{"compound": "Li2CdSiTe4", "space_group": "I-42m", "method": "r²SCAN", "smallest direct gap of the r2SCAN band structure underlying the model [eV]": 1.68}
{"compound": "PdMo₂O₇", "space_group": "P1", "method": "r²SCAN", "smallest direct gap of the r2SCAN band structure underlying the model [eV]": 1.89}
{"compound": "2H epsilon-gallium selenide", "observed": "smallest direct gap = 2.13 eV (10 K, quoted from Cingolani 1988)", "method": "r²SCAN", "smallest direct gap of the r2SCAN band structure underlying the model [eV]": 1.59}
{"compound": "ThSnI₆", "space_group": "P-31c", "method": "r²SCAN", "smallest direct gap of the r2SCAN band structure underlying the model [eV]": 2.33}